DFT results

DFT-LDA run on LaRhAsO (P4/nmm, tetragonal) finished: heat of formation = -2.15 eV per atom
r²SCAN+rVV10 run on PtSBr2 (P2_1/m, monoclinic), +2% biaxial strain in the (100) plane finished: computed direct gap Eg,dir = 1.547 eV
DFT (PBEsol) run on WMoRh2 (Pmm2, orthorhombic) finished: heat of formation = -0.21 eV per atom
BEEF-vdW run on YScZr (P3m1, trigonal) finished: V/N = 26.3 A^3/atom
PET-OMAD-S (machine-learned potential) run on 3R-LaCuO2 finished: V/N = 18.0 A^3/atom [observed: volume = 18.10 Å³/atom (diffraction)]
PET-OMat-S+D3(BJ) (machine-learned potential) run on PtSe2I6 (P-1, triclinic) (remark: without LO-TO splitting) finished: highest optical phonon frequency at Γ = 221 1/cm
PET-OMat-S (machine-learned potential) run on Zr2AuAg (Pmm2, orthorhombic) finished: bulk modulus K = 112 GPa
r2SCAN meta-GGA run on Zn6SeS5 (P31m, trigonal) finished: V/N = 20.1 A^3/atom
HSE06 hybrid DFT run on MgTi2Pt3 (P4/mmm, tetragonal) finished: average DOS within approximately ±0.2 eV of the Fermi level = 0.605 states/eV per atom
DFT-LDA run on H2P2ZrO6 (P-3m1, trigonal) finished: V/N = 12.1 A^3/atom [observed: volume = 12.89 Å³/atom (diffraction)]
vdW-DF3-opt1 run on Cu2Ag (Cmcm) (remark: doubtful: it includes the strain energy of another functional's geometry) finished: heat of formation = 0.10 eV per atom
WC run on Y2Rh3Ge (R-3m) finished: average DOS within approximately ±0.2 eV of the Fermi level = 0.548 states/eV per atom